Calculated properties

* (11-20) InAl2B2As5 surface (R3m, no. 160), d_slab = 3.8 Å: HISS calculated lowest direct bandgap 2.313 eV
* TiV2, (110) film, about 9 Å thick: r²SCAN workfunction 4.7 eV
* (11-20) Rb2AgRhCl6 surface (P-3m1, no. 164), d_slab = 10.4 Å: r²SCAN ionization energy 5.7 eV
* (110) CaNbRh2 surface (P4/mmm, no. 123), d_slab = 6.7 Å: rVV10 workfunction 3.9 eV
* Tl3AsSeS2 (Cm): GW (G0W0@PBE) calculated energy gap 1.5 eV
* V7Ir (I4/mmm, no. 139), neutral iridium antisite on the vanadium site (site 1 of 3), supercell size: 32 atoms: r²SCAN average outward displacement of the defect's nearest neighbors 0.033 Å, greatest distance moved by any host atom 0.040 Å
* wolframite-type magnesium tungstate (P2/c, no. 13), oxygen-site bromine (next to 1 W), 1 of 16 replaced: HSE06 calculated maximum bandgap in the neighbourhood of the Fermi energy 2.291 eV, calculated highest occupied to lowest unoccupied eigenvalue gap 1.986 eV, total magnetization of the cell 1 μB [experiment: MgWO4 (P2/c): optical gap = 4.17 eV (at an unstated temperature, by ultraviolet–visible spectroscopy, on a sample made by solid-state reaction)]
* (101) Ba5CaMg4 surface (P4/mmm, no. 123), d_slab = 4.2 Å: r²SCAN+SOC (remark: doubtful: it includes the strain energy of another functional's geometry) surface energy per unit area 0.5 J/m²
* TaRu5Si4, (101)-oriented film, about 9 Å thick, orientation given in the ordered crystal's axes, with iridium in place of the outermost ruthenium: r²SCAN-L DOS near E_F (about ±0.2 eV) 0.372 states/eV per atom
* SnPt3SSe7 (P3m1, no. 156), neutral missing selenium atom (site 5 of 7), pure-element reservoirs, 48-atom supercell: LDA (remark: doubtful: it includes the strain energy of another functional's geometry) defect formation energy 2.3 eV
* In3GaN4 (P-4m2, no. 115), neutral missing indium atom (site 1 of 2), supercell size: 32 atoms: r²SCAN+rVV10 total magnetization of the cell 3 μB, largest local spin magnetic moment μ_spin 0.720 μB
* MoCo2Cu (I4/mmm): HSE03 mean atomic volume 12 Å³ per atom
* Ta2MoN3 (P-6m2, no. 187), nitrogen-site phosphorus (next to 6 Ta), 1 of 12 replaced: PBEsol ΔE_sub 3.1 eV
* lithium metathiogermanate (Li2GeS3) (Imm2, no. 44): PBEsol median photon energy of the optical transitions 6.093 eV
* Sn2Se3Te (Pmn2_1, no. 31), 2D sheet, 1 monolayer: BEEF-vdW heat of formation -0.2 eV per atom
* Ga3AlP3Sb (Pmm2, no. 25), neutral missing gallium atom (site 1 of 3), supercell size: 32 atoms: r²SCAN calculated highest occupied to lowest unoccupied eigenvalue gap 0.000 eV